Computed values

| Crystal | Symmetry | System | observed | Functional | Remark | Highest-frequency Γ mode without LO–TO splitting [1/cm] |
|---|---|---|---|---|---|---|
| TaN (tantalum(III) nitride) | P63mc | - | - | PET-MAD-S 1.6 (machine-learned potential) | without LO-TO splitting | 700 |
| GaAlBAs3 | P3m1 | -0.8% biaxial strain in the (0001) plane | - | SevenNet-0 (machine-learned potential) | without LO-TO splitting | 533 |
| Zn2InAlO5 | P63/mmc | - | - | SevenNet-l3i5 (machine-learned potential) | without LO-TO splitting | 647 |
| Cd2InO | Cmcm | - | - | DFT (PBE) | without LO-TO splitting | 358 |
| Ba3HfNb2O9 | P4/mmm | - | - | MACE-MPA-0 (machine-learned potential) | without LO-TO splitting | 646 |
| WC-type niobium(III) nitride | - | at 4 GPa | - | DFT (PBE) | without LO-TO splitting | 531 |
| RhPt3Al6 | P3m1 | - | - | PET-OMat-S (machine-learned potential) | without LO-TO splitting | 349 |
| CaHgSn2 | P4/mmm | - | - | PET-OMat-S (machine-learned potential) | without LO-TO splitting | 175 |
| RuPt | P4/mmm | +1.6% biaxial strain in the (001) plane, other dimensions held | - | PET-OMAD-S (machine-learned potential) | without LO-TO splitting | 188 |
| BaCaHf2O6 | P4/mmm | - | - | r2SCAN meta-GGA | without LO-TO splitting | 831 |
| Fe2PdNi | P3m1 | - | - | EAM (force field) | without LO-TO splitting | 265 |
| TiW2VSi4 | Pmm2 | - | - | PET-MAD-S 1.6 (machine-learned potential) | doubtful: it relaxed to a cell whose proportions differ from the given one's by over 8%; without LO-TO splitting | 460 |
| Ni2Pt3PdSi3 | Amm2 | - | - | MACE-MPA-0 (machine-learned potential) | without LO-TO splitting | 412 |
| post-perovskite gallium sesquioxide | - | - | Ga2O3 (beta (monoclinic), C2/m): highest zone-centre phonon = 766.2 cm⁻¹ (single crystal, Raman spectroscopy) | DFT (PBEsol) | without LO-TO splitting | 630 |
| MgHgZnTe3 | P3m1 | -4.5% biaxial strain in the (0001) plane | - | MACE-MPA-0 (machine-learned potential) | without LO-TO splitting | 257 |
| Sr2HfTaO6 | P4/mmm | - | - | DFT (PBEsol) | without LO-TO splitting | 793 |
| Ta2HfW2C5 | C2/m | - | - | PET-OMAD-S (machine-learned potential) | without LO-TO splitting | 698 |
| ZrCo3B2 | P6/mmm | +1% uniaxial strain along [11-20] | - | r2SCAN meta-GGA | without LO-TO splitting | 660 |
| SnSi4C5 | P3m1 | - | - | SevenNet-l3i5 (machine-learned potential) | without LO-TO splitting | 888 |
| rock-salt hafnium(III) nitride | - | at 6 GPa | - | CHGNet 0.3.0 (machine-learned potential) | without LO-TO splitting | 265 |
| InGaSb2 | P3m1 | -1% biaxial strain in the (0001) plane | - | SevenNet-0 (machine-learned potential) | without LO-TO splitting | 174 |
| MgZn2Te3 | P63mc | - | - | MACE-MPA-0 (machine-learned potential) | without LO-TO splitting | 259 |
| trigonal elemental selenium | P3221 | +1.6% biaxial strain in the (10-10) plane | unstrained Se (trigonal, P3121): highest zone-centre phonon = 233 cm⁻¹ (vibrational spectroscopy) | PET-OMat-S+D3(BJ) (machine-learned potential) | without LO-TO splitting | 204 |
| Sn2CO2 | - | sheet, +1.5% biaxial strain in its plane | - | r2SCAN meta-GGA | without LO-TO splitting | 677 |